Formula & Space group & Case & expt. & Theory & Remark & Result \\
\hline
TlTaSe3 (010) & Pnma & t_film = 7.2 Å & - & r²SCAN & - & E_vac − E_VBM 5.87 eV \\
Pd4Ge & Cmmm & Pd_Ge⁰, calculated in a cell of 30 atoms & - & HSEsol & - & density of states N(E) averaged over approximately EF ± 0.4 eV 0.401 states/eV per atom \\
SrPdCuAsSb & P4/nmm & - & - & PBEsol & without LO-TO splitting & highest Γ-point phonon frequency 202 cm-1 \\
AgInBi (110) & F-43m & t_film = 4.8 Å & - & HSE03 & - & computed Eg 0.00 eV \\
BaIn2Ga & Amm2 & (010) surface, 5.0 Å film & - & PBEsol & - & density of states N(E) averaged over approximately EF ± 0.2 eV 0.597 states/eV per atom \\
TiPd7Cu4 (10-10) & P-3m1 & t_film = 7.4 Å & - & r2SCAN+SOC & - & vacuum work function 4.94 eV \\
La3Pt3P2 (110) & Cmcm & t_film = 7.8 Å & - & HSE06 & - & vacuum work function 3.56 eV \\
Mn2GeSe4 & I-42m & - & - & r²SCAN & not the ground state & formation energy -0.65 eV atom⁻¹ \\
NaHgF3 & R3c & - & - & PBEsol & - & bulk modulus K 44 GPa \\
BaYP2O8 & P-3m1 & - & - & MS0 & - & density of states N(E) averaged over approximately EF ± 0.4 eV 0.773 states/eV per atom \\
Ir3CuZn4 & I4/mmm & Li_Zn, 6.25% Li substitution & - & HSE06 & - & density of states N(E) averaged over approximately EF ± 0.4 eV 0.296 states/eV per atom \\
Ga7PAs5Sb & Cm & V_As⁰ (site 2 of 5), calculated in a cell of 42 atoms & - & r²SCAN & - & mean outward NN displacement Δr around the defect -0.205 Å; maximum atomic displacement in the host lattice 0.647 Å \\
PbSn5Te6 & C2/m & - & - & r²SCAN & - & unit-cell edge length a 7.840 Å; b lattice parameter 13.58 Å; cell length c 7.840 Å; ρ 6.612 g/cm³; mean nearest-neighbour (NN) spacing 3.176 Å; interaxial angle β in the conventional cell 109.5 ° \\
TaO2 (001) & P21/c & t_film = 10.1 Å & TaO2 (P42/mnm): band gap 0.3 eV (film, spectroscopic ellipsometry) & HSE06 & - & computed Eg 1.41 eV \\
Ag2Sn2SiGe3Te8 & C2/m & - & - & r²SCAN & - & formation energy -0.04 eV atom⁻¹ \\
Ti2FeIr (110) & Fm-3m & t_film = 8.5 Å & - & LDA & - & vacuum work function 4.68 eV \\